{"compound": "SnPbZr2O6", "space_group": "Pmm2, orthorhombic", "system": "+0.75% uniaxial strain along [010]", "method": "SevenNet-l3i5 (machine-learned potential)", "volume [Å³ per atom]": 15}
{"compound": "CsPbCl3", "space_group": "R3m, rhombohedral", "experiment": "CsPbCl3 (Pm-3m): volume 35.22 Å³/atom (diffraction)", "method": "SevenNet-l3i5 (machine-learned potential)", "volume [Å³ per atom]": 38}
{"compound": "GeSi3", "space_group": "P-4m2", "system": "+2.4% biaxial strain in the (100) plane", "method": "r²SCAN", "calculated E_gap [eV]": 0.4}
{"compound": "AuInO3", "space_group": "C2/c", "system": "-2% biaxial strain in the (010) plane", "method": "PBE", "strain-induced change in total energy [meV/atom]": 7.397, "half-trace of the in-plane stress tensor (compression negative) [GPa]": -3.936}
{"compound": "Li2HfMoO6", "space_group": "C2, monoclinic", "method": "r²SCAN", "calculated E_gap [eV]": 2.9}
{"compound": "antiperovskite La3InN", "space_group": "Pm-3m", "system": "-1% biaxial strain in the (001) plane", "experiment": "unstrained La3InN (Pm-3m): volume 26.96 Å³/atom (diffraction)", "method": "optB88-vdW", "volume [Å³ per atom]": 27}
{"compound": "InGaSb2", "space_group": "P3m1", "system": "-1% uniaxial strain along [11-20]", "method": "PET-OMAD-S (machine-learned potential)", "remark": "without LO-TO splitting", "highest phonon wavenumber at q = 0 (without LO–TO splitting) [cm-1]": 200}
{"compound": "ordered ScAl0.5Ga0.5O3", "space_group": "R3, rhombohedral", "method": "PBE", "a-axis lattice constant [Å]": 5.165, "length of lattice vector c [Å]": 13.68, "density ρ [g/cm³]": 4.455, "mean nearest-neighbour distance [Å]": 1.954, "shortest O–neighbor distance in the first coordination shell [Å]": 1.895, "first-shell O bond distance (max.) [Å]": 2.198}
{"compound": "K3NbO8", "space_group": "I-42m, tetragonal", "method": "PBEsol", "average electron effective mass [mₑ]": 2.19}
{"compound": "K2Si2O5", "space_group": "I41/a, tetragonal", "system": "+2% biaxial strain in the (110) plane", "experiment": "unstrained K2Si2O5 (phase not stated): density 2.456 g/cm³ (298 K)", "method": "PBEsol", "length of lattice vector c [Å]": 7.844, "density ρ [g/cm³]": 2.381, "mean nearest-neighbour distance [Å]": 1.829, "shortest K–neighbor distance in the first coordination shell [Å]": 2.576, "first-shell K bond distance (max.) [Å]": 2.662, "(110) out-of-plane strain [%]": -2.382}
{"compound": "wurtzite AlSb", "method": "r²SCAN", "total energy per atom referenced to the zinc-blende (B3) structure [meV/atom]": 8.39}
{"compound": "VSn3S8", "system": "sheet", "method": "PBE", "net spin moment [μB per atom]": 0.1}